Computed values

Formula  Symmetry  Case  Functional  Remark  Result  experiment
YAl3N4  Cmmm, orthorhombic  -  r2SCAN meta-GGA  -  shear modulus (VRH average) 154.0 GPa; E_Hill 377.6 GPa; ν_H 0.226; aggregate compressional wave velocity V_P 9.601 km s⁻¹; transverse elastic wave velocity in the polycrystal 5.713 km s⁻¹; Debye temperature from elastic wave velocities 875.9 K  -
Ta3W3Al2  R32, rhombohedral  -  PET-OMAD-S (machine-learned potential)  -  C44 110.6 GPa  -
LuScSi2O7  C2  Al substituting for Si, 1 in 8  HSEsol  -  calculated width of the largest electronic gap close to E_F 5.393 eV; calculated energy gap between occupied and unoccupied states 1.036 eV; cell spin magnetic moment 1 μ_B; largest single-site spin moment (m_max) 0.478 μ_B  -
WMo3  P4/mmm  neutral Mo-on-W antisite, 32-atom cell, W-rich  PET-OMat-S (machine-learned potential)  -  defect formation enthalpy ΔH_f 0.04 eV  -
defect chalcopyrite Hg2SnSe4  I-4, tetragonal  Li replacing Hg (site 2 of 2), Li doping level: 10%  PBEsol+D3(BJ)  -  calculated width of the largest electronic gap close to E_F 0.299 eV; calculated energy gap between occupied and unoccupied states 0.000 eV  -
EuGe2-type BaSi2  -  neutral Si self-interstitial, 54-atom simulation cell, Si-rich chemical potentials  r2SCAN+D4  doubtful: it includes the strain energy of another functional's geometry  defect formation enthalpy ΔH_f 2.81 eV  -
LaTaO4  I-4m2, tetragonal  (100) surface, 10.0 Å thick layer  DFT (PBEsol)  -  E_vac − E_VBM 5.55 eV  -
L12 TaCo3  Pm-3m, cubic  (111) surface, 10.5 Å thick layer  EAM (force field)  -  surface energy γ 2.07 J/m2  -
Na2FeCdAs2  P-4m2  (001) surface, 14.4 Å film  DFT (PBEsol)  -  electronic density of states near the Fermi level (within about 0.2 eV) 0.729 states/eV per atom; spin polarization around the Fermi energy -70.07 %; largest single-site spin moment (m_max) 2.954 μ_B  -
Cs2Pt3S2Se2  Fmm2, orthorhombic  (110) surface, 5.6 Å thick layer  DFT (PBEsol)  -  surface energy γ 0.74 J/m2  -
NbWO4  P-6m2  Bi substituting for W, under +1.5% of biaxial strain in the (0001) plane, 1 in 4  PBE+D3(BJ)  -  substitution energy 6.05 eV  -
Al2S3  R-3c, rhombohedral  neutral H in an interstitial position, 40-atom simulation cell, S-rich chemical potentials  PET-MAD-S 1.6 (machine-learned potential)  -  defect formation enthalpy ΔH_f 1.14 eV  -
Ti4CN3  Pmmm  neutral Ti vacancy (site 1 of 3), 32-atom cell, from the pure elements  PET-OMAD-S (machine-learned potential)  -  defect formation enthalpy ΔH_f 5.13 eV  -
TeSe5  P1, triclinic  -  PBE+D3  doubtful: it includes the strain energy of another functional's geometry  formation energy 0.01 eV per atom  -
RuAsP  Pmn21, orthorhombic  Co replacing Ru, 1/8 substitution  DFT (PBE)  -  calculated energy gap between occupied and unoccupied states 0.000 eV  -
Hg4SeTe3  Cm, monoclinic  -  Stillinger-Weber (force field)  -  shear modulus (VRH average) 15.22 GPa; E_Hill 40.97 GPa; highest zone-center phonon frequency of the computed cell 200.2 1/cm; ν_H 0.346; aggregate compressional wave velocity V_P 2.819 km s⁻¹; transverse elastic wave velocity in the polycrystal 1.368 km s⁻¹  -
InGa3As4  Cm, monoclinic  (010) surface, 8.3 Å thick layer  revTPSS  -  calculated lowest direct bandgap 1.356 eV  In0.25Ga0.75As (alloy, F-43m): band gap 1.18 eV (film, strained on GaAs, optical measurement)
TiWSi4  F222  (110) surface, 8.1 Å film  DFT (PBEsol)  -  surface energy γ 2.63 J/m2  -
FeTeS  Pmn21, orthorhombic  -  DFT (PBEsol)  -  mixing enthalpy with respect to Pnnm FeTe2 and Pnnm FeS2 88.70 meV atom⁻¹  -
ScAlO3  R3c, rhombohedral  (11-20) surface, 10.1 Å thick layer  DFT (PBEsol)  -  E_vac − E_VBM 6.67 eV  -
SnGeSi2O8  P1  -  SevenNet-l3i5 (machine-learned potential)  -  shear modulus (VRH average) 21.53 GPa; E_Hill 40.96 GPa; highest zone-center phonon frequency of the computed cell 1125 1/cm; mixing enthalpy with respect to P21 SnSiO4 and P21 GeSiO4 -0.682 meV atom⁻¹  -
PbF2  -  (001)-oriented film, ~8 Å thick  DFT (PBEsol)  -  electron affinity χ 2.07 eV  -
InGaSe2  P-3m1, trigonal  2D form, 2 ML  PBE+D3(BJ)  -  energy of cleavage 0.31 J/m2  -
alpha-PtO2  P-3m1, trigonal  2D form, 4 ML  r2SCAN+D3(BJ)  -  directionally averaged hole effective mass (harmonic mean) 1.915 mₑ  -
W2MoS5Te  Cm  -  PET-OMAD-S+D3(BJ) (machine-learned potential)  -  bulk modulus 75 GPa  -
rocksalt PbSe  -  neutral F in an interstitial position, 32-atom simulation cell, Se-rich chemical potentials  r2SCAN meta-GGA  -  defect formation enthalpy ΔH_f -1.99 eV  -
NiAl3  Cmmm, orthorhombic  neutral Ni monovacancy, 48-atom host supercell  DFT (PBE)  -  electronic density of states near the Fermi level (within about 0.4 eV) 0.409 states/eV per atom  -
SnGeSiN4  P21/m, monoclinic  -  SevenNet-l3i5 (machine-learned potential)  -  bulk modulus 161 GPa  -
Pb2ZrTiO6  I4mm, tetragonal  -  DFT (PBEsol)  -  orientationally averaged electronic relative permittivity ε_r,∞ 6.531; long-wavelength index of refraction (isotropic average) 2.556; birefringence (n_e − n_o) -0.075  PbZr0.5Ti0.5O3 (alloy, P4mm): refractive index 2.54 (film, ellipsometry at 633 nm); PbZr0.5Ti0.5O3 (perovskite, P4mm): electronic permittivity 5.64 (film, spectroscopic ellipsometry)
MgZnCl4  P2/m, monoclinic  2D form, 2 ML  HSE06 hybrid DFT  -  electron affinity χ 2.86 eV  -
ZnSiN2  R3m  (11-20) surface, 6.2 Å film  DFT (PBE)  -  electron affinity χ 4.24 eV  -
MoWO6  P4mm, tetragonal  -  PET-OMAD-S (machine-learned potential)  doubtful: the cell and its end members may not have kept one structure  mixing enthalpy with respect to P4/nmm WO3 and P4/nmm MoO3 2.871 meV atom⁻¹  -